First-principles data

compound, symmetry, system, method, remark, highest-frequency Γ mode without LO–TO splitting [cm⁻¹], observed
PdCa2Si, Amm2, -, GGA-PBEsol, without LO-TO splitting, 341, -
Mg2CaP2O8, P-3, -, WC, without LO-TO splitting, 1170, -
CaCs2S2, Ibam, -, PET-OMAD-S (machine-learned potential), without LO-TO splitting, 306, -
Ga3Al3TeSe2S3, P31m, -2% biaxial strain in the (0001) plane, PET-OMat-S+D3(BJ) (machine-learned potential), without LO-TO splitting, 436, -
1T-platinum disulfide, -, ε_biax = -3% in the (10-10) plane, optB88-vdW, without LO-TO splitting, 337, "PtS2 (P-3m1): highest zone-centre phonon = 343 cm⁻¹ (film, Raman)"
Au3PSSe3, Cm, -, PET-OMat-S (machine-learned potential), without LO-TO splitting, 411, -
Ni4TaHfSi4, Cmmm, P = 20 GPa, r2SCAN meta-GGA, without LO-TO splitting, 622, -
Na2SrGeBr6, R3, -, r2SCAN meta-GGA, without LO-TO splitting, 169, -
Zr2Si2TeSe, P4mm, -2% biaxial strain in the (110) plane, r2SCAN meta-GGA, without LO-TO splitting, 347, -
In2WTi3, P4/mmm, -, PET-MAD-S 1.6 (machine-learned potential), without LO-TO splitting, 280, -
AlGa4CuTe8, P-42m, -, GGA-PBEsol, without LO-TO splitting, 312, -
Au3Al, Pm-3m, -, EAM (force field), without LO-TO splitting, 213, -